{"compound": "RbKSrCr₂O₈", "space_group": "R3m", "method": "DD-PBE0", "calculated band gap [eV]": 6.10}
{"compound": "Na₃AsS₄", "space_group": "Pmn2₁", "method": "TASK", "remark": "doubtful", "hole mass (harmonic mean over directions) [m_e]": 3.282}
{"compound": "intermetallic Nb₈Ni₃Pt", "space_group": "C2/m", "method": "MS-PBEl", "density of states within about 0.4 eV of the Fermi level [states/eV per atom]": 0.833}
{"compound": "potassium silver hydride (K₃AgH₄)", "space_group": "Imm2", "method": "DFT (r2SCAN)", "volume [Å³/atom]": 19.5}
{"compound": "niobium tungsten selenide (Nb₄WSe₁₀)", "space_group": "R3m", "system": "-1.5% biaxial strain in the (0001) plane", "method": "r2SCAN+rVV10", "density of states within about 0.4 eV of the Fermi level [states/eV per atom]": 0.571, "energy relative to the unstrained cell [meV/atom]": 6.532, "mean in-plane stress, positive in tension [GPa]": -3.239}
{"compound": "lead niobium fluoride (PbNbF₆)", "space_group": "Fm3̄m", "method": "DFT-LDA", "energy of formation [eV/atom]": -2.88}
{"compound": "CsIO3", "space_group": "R3m", "system": "-2.4% biaxial strain in the (0001) plane", "method": "HSE06@PBE", "calculated smallest direct gap [eV]": 3.921, "measured": "unstrained CsIO3 (R3m): band gap = 4.2 eV (powder)"}
{"compound": "HfGa2F8", "space_group": "C2/m", "method": "evGW@r2SCAN", "calculated band gap [eV]": 8.34}
{"compound": "γ-TiAl", "method": "DFT (r2SCAN)", "density [g/cm³]": 3.871, "mean distance to the nearest neighbour [Å]": 2.814, "lattice constant a [Å]": 2.814, "lattice constant c [Å]": 4.054, "mean distance from the Al site to its 12 nearest neighbours [Å]": 2.832, "measured": "TiAl (tetragonal P4/mmm): a = 2.831, c = 4.067 Å (phase in multiphase Ta-doped Ti-Al alloy, XRD Rietveld refinement); TiAl (γ, P4/mmm): density = 3.83 g/cm³"}
{"compound": "W6NiGa", "space_group": "Pm-3", "system": "+3.6% biaxial strain in the (110) plane, other dimensions held", "method": "DFT (PBEsol)", "density of states within about 0.2 eV of the Fermi level [states/eV per atom]": 0.625, "energy relative to the unstrained cell [meV/atom]": 71.06, "mean in-plane stress, positive in tension [GPa]": 19.67}
{"compound": "lead niobium iridium oxide (Pb₂NbIrO₆)", "space_group": "P4/mmm", "system": "P4/mmm order with 67% unlike pairs", "method": "DFT-LDA", "density of states within about 0.4 eV of the Fermi level [states/eV per atom]": 0.186}
{"compound": "PbAgTeF", "space_group": "P4/nmm", "method": "DFT (r2SCAN)", "elastic constant C33 [GPa]": 66.37, "elastic constant C44 [GPa]": 20.24, "Poisson's ratio (Hill average)": 0.344, "longitudinal speed of sound in a polycrystal [km/s]": 3.126, "transverse speed of sound in a polycrystal [km/s]": 1.526, "elastic Debye temperature [K]": 180.4}
{"compound": "lead scandium bismuth oxide (Pb₂ScBiO₆)", "space_group": "Fm3̄m", "method": "hybrid DFT (HSE06)", "calculated band gap [eV]": 3.58}
{"compound": "barium lead telluride (Ba₂PbTe₃)", "space_group": "P3̄m1", "method": "rVV10", "remark": "doubtful: it includes the strain energy of another functional's geometry", "energy of formation [eV/atom]": -1.33}
{"compound": "intermetallic CoPd₄Ni₂Au", "space_group": "P4mm", "method": "hybrid DFT (HSE06)", "remark": "doubtful: it includes the strain energy of another functional's geometry", "energy of formation [eV/atom]": -0.21}
{"compound": "intermetallic FeCoNi₄", "space_group": "Pmmm", "method": "MEAM (force field)", "lowest optical phonon at the zone centre (negative if imaginary) [cm⁻¹]": 107.7}
{"compound": "W2Ta2C3", "space_group": "C2/m", "method": "hybrid DFT (HSE06)", "lowest optical phonon at the zone centre (negative if imaginary) [cm⁻¹]": 115.2}
{"compound": "C₄OS₅", "space_group": "Pc", "system": "at 8 GPa", "method": "PET-MAD-S 1.6+D3(BJ) (machine-learned potential)", "volume [Å³/atom]": 13.9, "measured": "C4OS5 (Pc) at ambient pressure: volume = 18.66 Å³/atom (294 K, diffraction)"}
{"compound": "zinc telluride (ZnTe)", "space_group": "R3̄m", "method": "HSE06+D3(BJ)", "calculated smallest direct gap [eV]": 1.522, "hole mass (harmonic mean over directions) [m_e]": 0.292, "measured": "ZnTe (phase not stated): hole mass = 0.6 m_e (300 K, zincblende and wurtzite not distinguished); ZnTe (zincblende, F-43m): band gap = 2.28 eV (300 K)"}
{"compound": "SnSi₆C₇", "space_group": "Imm2", "method": "DFT (r2SCAN)", "volume [Å³/atom]": 11.0}
{"compound": "Sc₂CF₂", "space_group": "R3̄m", "method": "rev-vdW-DF2", "calculated band gap [eV]": 0.95}
{"compound": "K4WO5", "space_group": "I4", "method": "PET-OMat-S (machine-learned potential)", "volume [Å³/atom]": 18.8}
{"compound": "La2Sc4As2S", "space_group": "Cm", "system": "-2.4% biaxial strain in the (001) plane", "method": "WC", "density of states within about 0.2 eV of the Fermi level [states/eV per atom]": 0.970}
{"compound": "W₄Ge₃Si₅", "space_group": "Cm", "method": "DFT (PBEsol)", "calculated band gap [eV]": 0.00}